DFT results

Crystal & Symmetry & Functional & Remark & Result & experiment \\
\hline
RuOCl2F & P42/mnm & r2SCAN & - & D$_{calc}$ 3.32 g/cm3; E$_{hull}$ (compound itself excluded from the hull) 15 meV per atom; cohesive energy of the solid 3.59 eV/atom & - \\
Rb$_{2}$PaTaSe$_{6}$ & P6$_{3}$/mmc & r²SCAN+rVV10 & - & cell volume per atom 32 Å3/atom & - \\
Li$_{2}$BeS$_{2}$ & Pna2$_{1}$ & PBE & - & cell volume per atom 15 Å3/atom & - \\
shandite-type Ni$_{3}$Tl$_{2}$S$_{2}$ & - & r2SCAN & the magnetic order is undecided & total magnetic moment per atom 0.1 μB/atom & - \\
MnCl$_{2}$ & I$\bar{4}$2d & r2SCAN & - & cell volume per atom 28 Å3/atom & - \\
KBiO2 & C2/c & PBE & - & total magnetic moment per atom 0.0 μB/atom & - \\
Sc$_{2}$CrBe$_{3}$ & R$\bar{3}$m & r2SCAN & - & largest site-resolved magnetic moment 2.80 μB; μ_0M_s 0.00 T; magnitude of the spin polarisation P at the Fermi energy 0.0 %; ferromagnetic stabilization energy relative to the lowest competing magnetic order -181 meV per magnetic atom & - \\
LaTeF & Pnma & HSE06 & - & calculated band-gap energy 2.5 eV & - \\
alpha-Li$_{3}$BN$_{2}$ & - & r²SCAN, on the structure from r²SCAN+rVV10, of the electrons alone & - & index of refraction computed with r²SCAN 1.911; birefringence calculated with r²SCAN 0.060 & - \\
BiF5 & Immm & r²SCAN+D4 & - & cell volume per atom 19 Å3/atom & BiF5 (I4/m): volume = 15.26 Å³/atom (diffraction) \\
Cs$_{2}$AgBi & Cmme & HSEsol & - & calculated band-gap energy 1.3 eV & - \\
Sc$_{2}$Ta$_{3}$N$_{5}$ & P$\bar{6}$m2 & r2SCAN & - & cell volume per atom 11 Å3/atom & - \\